Simulation summary

| formula | symmetry | case | functional | result | expt. |
|---|---|---|---|---|---|
| CuO | I4/mmm | no spin | PBE | theoretical E_gap 0.00 eV | - |
| C2O2Ti3 | R-3m, no. 166 | - | r2SCAN+rVV10 | average volume per atom 10.8 Å^3/atom | - |
| AgIO6Zr | P312, no. 149 | - | the Bethe-Salpeter equation (on r2SCAN's bands) | lowest singlet exciton binding energy from the Bethe–Salpeter equation 0.635 eV; exciton singlet–triplet splitting 47.7 meV | - |
| BeSiN2 | P212121 | - | r2SCAN | net spin moment 0.00 μ_B/atom | - |
| ThPd3 | Pm-3m | - | PBE | density 12.16 g/cm³; E_compound − E_competing phases 33 meV per atom; cohesive energy of the solid 5.26 eV atom⁻¹; DOS at the Fermi level 0.39 per eV per atom | - |
| ThNF (thorium nitride fluoride) | R-3m, no. 166 | - | an optimally tuned hybrid (PBE-based) | tuned percentage of short-range HF exchange 17.3 %; Wannier function spread (tuning orbital) 2.72 Å² | - |
| NaLu5C2O4 | C2/m | - | r2SCAN | average volume per atom 13.5 Å^3/atom | - |
| BiBr4O4Y3 | P4mm, no. 99 | - | r2SCAN+rVV10 | compression modulus 41 GPa | - |
| FeMn3 | P63/mmc, no. 194 | - | PBE | average volume per atom 10.6 Å^3/atom | - |
| N2NaSb | R-3m, no. 166 | - | r2SCAN | net spin moment 0.00 μ_B/atom | - |
| F8PtXe | P-1, no. 2 | - | r2SCAN | theoretical E_gap 2.08 eV | - |
| NaBaVO4 (sodium barium orthovanadate) | P3m1, no. 156 | - | r2SCAN+rVV10 | E_f -2.86 eV atom⁻¹ | - |
| RbMnIO6 | P312 | - | r2SCAN | average volume per atom 15.6 Å^3/atom | - |
| AsAt3Cd3 | Amm2, no. 38 | - | r2SCAN+rVV10 | average volume per atom 39.8 Å^3/atom | - |
| K2NaAlF6 | Fm-3m | - | G₀W₀@r2SCAN, before the exciton | theoretical fundamental gap from G0W0 without electron–hole interaction 12.38 eV | - |
| K2AgP | Cmcm | - | r2SCAN | net spin moment 0.00 μ_B/atom | - |
| Cs2INa | Fm-3m, no. 225 | - | HSE06 | theoretical E_gap 1.07 eV | - |
| SrMg2As2 | I4/mmm | - | r2SCAN | net spin moment 0.00 μ_B/atom | - |
| As4MgMn5 | Ima2, no. 46 | - | r2SCAN | E_f -0.47 eV atom⁻¹ | - |
| In4O7Rb2 | P-31m, no. 162 | - | r2SCAN | shear modulus G 42 GPa; Young's modulus of elasticity 111 GPa | - |
| AcB2Cl | Immm | - | r2SCAN+rVV10 | compression modulus 86 GPa | - |
| F6FeK2 | Fm-3m, no. 225 | - | PBE | average volume per atom 16.1 Å^3/atom | - |
| Ge2Pd | Pa-3, no. 205 | - | PBE | E_f -0.12 eV atom⁻¹ | - |
| BaNiO2 | I-42d, no. 122 | - | r2SCAN+U | average volume per atom 15.4 Å^3/atom | BaNiO2 (Cmcm): volume = 15.58 Å³/atom (diffraction) |